Simulation summary

SnGeO2 [P4/nmm] / PBE0@PBE / calculated minimum vertical band gap 3.299 eV
α-strontium disilicide, (111) biaxial strain, ε = -1.5% / PBEsol / strain energy 4.980 meV per atom / average in-plane stress (tensile positive) -2.261 GPa
TaTiN2 [Imm2], (010) biaxial strain, ε = +2% / PBEsol / calculated E_gap 0.00 eV
Nb2SiC [P4/mmm], (001) biaxial strain, ε = -2% / PBEsol / calculated E_gap 0.00 eV
B8 barium oxide / PBE+SOC / cell volume per atom 20.9 A^3/atom
InGaS2 [R3m] / MACE-MPA-0+D3(BJ) (machine-learned potential) / formation energy -0.64 eV/atom
W2Mo2Se3Te5 [P3m1], uniaxial strain ∥ [0001]: -2% / rev-vdW-DF2 / direction-averaged hole mass m_h (harmonic mean) 1.653 m0 / strain energy 1.734 meV per atom / uniaxial stress (tension positive) -1.145 GPa
RhCo4Ni [P3m1] / PBE / density of electronic states g(E) within roughly 0.2 eV on either side of the Fermi level 1.194 states/eV per atom / spin polarization ratio near the Fermi energy -50.87 % / highest spin moment of any atom 1.726 μB
LaLuSc2O6 [P-3m1], (0001) biaxial strain, ε = +0.5% / PBE / cell volume per atom 14.4 A^3/atom
Hf3ZrO8 [P-42m], -1.5% biaxial strain in the (001) plane / r2SCAN+SOC / calculated minimum vertical band gap 5.189 eV
MoReS4 [P-6m2], pressurized to 2 GPa / rev-vdW-DF2 / density of electronic states g(E) within roughly 0.2 eV on either side of the Fermi level 0.505 states/eV per atom
Mn3IrAl3Sn [P-6m2] / MACE-MPA-0 (machine-learned potential) / second-order elastic constant C44 32.36 GPa
InAlN2 [P3m1], +2% biaxial strain in the (0001) plane / PET-OMat-S (machine-learned potential) / lowest zone-centre optic mode frequency (negative when imaginary) 155.1 cm-1
CaMgB8 [Pmn2_1], (001) biaxial strain, ε = -0.5% / PET-OMat-S (machine-learned potential) / cell volume per atom 9.4 A^3/atom
HfMoN2 [P-3m1] / r²SCAN / cell volume per atom 10.9 A^3/atom
Ba3GeO5 [I4/mcm] / PBE / mass density 5.814 g/cm^3 / average nearest-neighbor distance 2.209 Å / cell parameter a 7.409 Å / cell length c 11.75 Å / average of the 4 shortest interatomic distances from the Ge site 1.784 Å [observed: Ba3GeO5 (tetragonal): density 5.79 g/cm³]
Mo2Se3Te [Pmm2] / MACE-MPA-0+D3(BJ) (machine-learned potential) / cell volume per atom 21.4 A^3/atom
Ga2AlPAs2 [I-4m2] / r²SCAN / calculated E_gap 1.81 eV
LaYAl2O6 [R32], uniaxial strain ∥ [11-20]: +3.6% / PBEsol (remark: without LO-TO splitting) / top zone-centre optical mode 734 cm-1
Cu3TeS3Cl [R3m], (0001) biaxial strain, ε = +0.8% / PBE / cell parameter a 7.497 Å / cell length c 10.28 Å / mass density 4.481 g/cm^3 / average nearest-neighbor distance 2.337 Å / shortest S–X distance (X in the first shell) 2.294 Å / maximum distance from S to its first-shell neighbors 2.455 Å [observed: unstrained Cu3TeS3Cl (R3m): a = 7.35, c = 10.387 Å (diffraction)]
Ba2HfPbO6 [P4/mmm], (001) biaxial strain, ε = +1.5% / HSE06@PBE / calculated minimum vertical band gap 2.179 eV
Ba2ZrTiO6 [P4/mmm] / PBE / CBM effective mass 0.61 m0
Ca2InSb [Amm2] / PET-OMAD-S (machine-learned potential) / formation energy -0.72 eV/atom
Cd6S3Se2Te [P31m], uniaxial strain ∥ [1-100]: +3% / PBE / calculated minimum vertical band gap 0.439 eV